1. BaPdP, (11$\bar{2}$0)-cut slab, thickness: approx. 8 Å, indexing: ordered cell, substitution: Ca for outermost Ba: HISS calculated direct band gap 0.220 eV
2. trigonal RhPt$_{4}$Cu$_{7}$ (space group P$\bar{3}$m1, no. 164): MACE-MPA-0 (machine-learned potential) E$_{form}$ -0.1 eV/atom
3. monoclinic Ti$_{4}$Mo (space group P2$_{1}$/m, no. 11): DFT-r2SCAN minimum nearest-neighbour distance 2.674 angstrom
4. Sn2Ge3 (space group Cm), Mn substituting for Sn (next to 3 Ge and 1 Sn), 1 in 12: DFT (LDA) density of states within about 0.4 eV of the Fermi energy 0.193 states/eV per atom, spin polarization around the Fermi energy 26.93 %, net spin magnetization integrated over the cell 3.662 μ_B, largest single-site spin moment (m$_{max}$) 4.089 μ_B
5. monoclinic In$_{7}$GaAsSb$_{7}$ (space group Cm, no. 8), neutral As$_{In}$ (site 7 of 7), 48-site supercell, all Δμ = 0 relative to the elemental phases: MACE-MPA-0 (machine-learned potential) formation energy E$_{f}$ 1.0 eV
6. tetragonal BaLaNiRuO$_{6}$ (space group I$\bar{4}$, no. 82), Cr$_{Ru}$, 1-in-4 replacement: DFT-HSE06 calculated E$_{LUMO}$ − E$_{HOMO}$ 1.877 eV, net spin magnetization integrated over the cell 18 μ_B, largest single-site spin moment (m$_{max}$) 1.841 μ_B
7. trigonal InAl$_{3}$N$_{2}$P$_{2}$ (11$\bar{2}$0) (space group P3m1, no. 156), 5.3 Å slab: DFT-HSE06 VBM depth below vacuum 5.6 eV
8. CsLiI2 (space group Immm): DFT-r2SCAN unit-cell parameter a 4.739 angstrom, length of lattice vector b 8.317 angstrom, lattice parameter c 17.46 angstrom
9. tetragonal SrFeB (space group P4/nmm, no. 129), Na$_{Sr}$, 1-in-8 replacement: DFT-PBEsol unit-cell parameter a 3.695 angstrom, lattice parameter c 8.608 angstrom, ⟨d$_{NN}$⟩ (dopant site, 9-fold coordination) 3.085 angstrom, lattice volume change on a per-atom basis -0.373 %
10. rhombohedral Ti$_{3}$InS$_{6}$ (space group R$\bar{3}$, no. 148): DFT-r2SCAN average volume per atom 23 Å^3/atom
11. La3Au8In3 (space group C2/m): mBEEF density of states within about 0.4 eV of the Fermi energy 0.500 states/eV per atom
12. monoclinic K$_{2}$HgCl$_{4}$ (space group C2/m, no. 12): DFT-r2SCAN average volume per atom 29 Å^3/atom [measured: K2HgCl4 (Pnma): volume 30.60 Å³/atom (diffraction)]